First-principles data

When Ti2WC2 [P4/mbm] is calculated with PET-MAD-S 1.6 (machine-learned potential), the bulk modulus is 234 GPa.
When C<sub>6</sub>CoCs<sub>2</sub>N<sub>6</sub>Na [Fm-3m, no. 225] is calculated with HSE06, the volume is 20.6 Å³/atom.
When Gd3S2F4 [I4/mmm] (-1.5% uniaxial strain along [001]) is calculated with PBEsol, the theoretical band gap is 0.00 eV.
When Mg<sub>2</sub>O<sub>8</sub>V<sub>3</sub> [C2/m, no. 12] (+3% biaxial strain in the (001) plane) is calculated with GAM, the theoretical band gap is 0.16 eV.
We ran BEEF-vdW on CaGe<sub>4</sub>O<sub>4</sub> [I4<sub>1</sub>/amd, no. 141] (remark: doubtful: it relaxed to a cell whose proportions differ from the given one's by over 8%) and found that its density of states within about 0.4 eV of the Fermi level is 0.434 states/eV per atom.
When Pb<sub>3</sub>Si [Pmma, no. 51] is calculated with r2SCAN+rVV10, the density of states within about 0.2 eV of the Fermi level is 0.233 states/eV per atom.
When SrZn2Sb2 (P-3m1) is measured, a = 4.5, c = 7.716 Å (diffraction). When SrZn2Sb2 [P-3m1] is calculated with r²SCAN, the lattice constant a is 4.510 Å, the lattice constant c is 7.738 Å, the density is 5.626 g/cm³, the mean distance to the nearest neighbour is 2.835 Å, the shortest distance from Zn to its first shell of neighbours is 2.707 Å and the longest distance from Zn to its first shell of neighbours is 2.791 Å.
When P<sub>4</sub>Sc<sub>5</sub>Se [Immm, no. 71] is calculated with SCAN (remark: doubtful: it includes the strain energy of another functional's geometry), the energy of formation is -1.76 eV/atom.
We ran r²SCAN on Pd<sub>2</sub>Si [P-62m, no. 189] (+0.75% uniaxial strain along [11-20]) and found that its mean transverse strain is -0.339 %.
When Al<sub>3</sub>InP<sub>4</sub> [Fmmm, no. 69] (on the lattice of InAl3As4) is calculated with PBEsol, the density of states within about 0.2 eV of the Fermi level is 0.494 states/eV per atom.
We ran r²SCAN on Mg4ZrAg5 [P4/mmm] and found that its lattice constant a is 3.173 Å, its lattice constant c is 18.17 Å, its density is 6.605 g/cm³ and its mean distance to the nearest neighbour is 2.869 Å.
We ran HSE06 on ZnAc2O4 [I4/mmm] (-0.5% biaxial strain in the (001) plane) and found that its theoretical band gap is 2.31 eV.
When CrAuSe4 [P2/m] (spins parallel) is calculated with rMS-RPBEl, the volume is 23.3 Å³/atom.
When BiCaPSr<sub>2</sub> [P4/mmm, no. 123] is calculated with HSE06, the theoretical band gap is 0.30 eV.
We ran SCAN on cubic BaFeO3 [Pm-3m] (-2.4% uniaxial strain along [111]) and found that its theoretical band gap is 0.00 eV.
When Na<sub>4</sub>O<sub>5</sub>W [I4, no. 79] is calculated with r²SCAN, the bulk modulus is 50 GPa.